Calculated properties

* La4Ni3O8 (I4/mmm), neutral O vacancy, site 4d at 0 0.5 0.25, O-rich: r2SCAN+U ΔEf 4.74 eV
* HgZn2Se3 (Cc), zinc vacancy, Wyckoff site 4a, (x, y, z) = (0.0, 0.25, 0.51), atomic chemical potentials minimizing the defect formation energy: r2SCAN+rVV10 with HSE06 band edges defect formation energy E^f for a mid-gap Fermi level 1.13 eV
* WN2 (Fd-3m), Ta on W's site: r2SCAN with HSE06 band edges trap level Et − Ev (0/−1) 0.40 eV, trap depth Ec − Et (0/−1) 0.97 eV
* Hg3CdTe4 (P-43m), (100) surface, ending in half a plane of Hg over 2 Te: r2SCAN+rVV10 γ_surf 0.23 J/m^2
* ZnO, In migration by the vacancy mechanism, wurtzite, on Zn's site, paired with a vacancy of Zn, charge -1: RPA+ on HSE06's orbitals (remark: this method missed its lab check) diffusion barrier in the (0 0 1) plane 1.28 eV
* Y5Ir3 (0001) (P63/mcm), top layer Y3Ir3, then 2 Y: r2SCAN vacuum work function 3.36 eV
* Ba2YAg5S6 (31-1) (C2/m), top layer S, then Ag: r2SCAN outward relaxation of surface S atoms relative to the slab center 0.04 Å
* Sr3GeO5 (P4/ncc), lithium-for-strontium substitution, 8f lattice site located at 0.06, 0.94, 0.25: DD-RSH-CAM (remark: further charges may be stable) trap level Et − Ev (0/−1) 2.36 eV, trap depth Ec − Et (0/−1) 3.95 eV
* stibioclaudetite (SbAsO3), antimony vacancy: r2SCAN+rVV10 with HSE06 band edges (remark: further charges may be stable) trap level Et − Ev (+1/−1) 1.84 eV, trap depth Ec − Et (+1/−1) 2.65 eV, trap level Et − Ev (−1/−3) 2.22 eV, trap depth Ec − Et (−1/−3) 2.28 eV
* CaGeN2 (I-42d), (110) surface, ending in N over CaGe: r2SCAN outward relaxation of surface N atoms relative to the slab center 0.02 Å
* C4N6 (Cmce): r2SCAN+rVV10 atomic volume 13.3 Å^3/atom; vs observed: volume 14.21 Å³/atom (150 K, diffraction)
* CuInTe2 (I-42d), copper vacancy, growth conditions giving the lowest defect formation energy: r2SCAN+rVV10 with HSE06 band edges defect formation energy E^f for a mid-gap Fermi level -0.12 eV
* ordered Sr0.2Ca0.8O (C2/m), fluorine-for-oxygen substitution, 4i site at (0.4, 0, 0.11), under the growth conditions most favorable for the defect: r2SCAN with HSE06 band edges (remark: further charges may be stable) E_form at the VBM (q = +1) -3.41 eV, E_form at the VBM (q = 0) 1.72 eV
* Mn3B4 (Immm), neutral manganese vacancy, 2a site (0, 0, 0), Mn-rich conditions: r2SCAN ΔEf 2.18 eV
* Sc4RuCu2Ga (10-11) (R-3m), top layer half a plane of Ga, then Sc: r2SCAN γ_surf 1.66 J/m^2
* Y2SiO4(CO3) (P-1), neutral silicon vacancy, Si-rich conditions: r2SCAN ΔM_tot 0.0 μB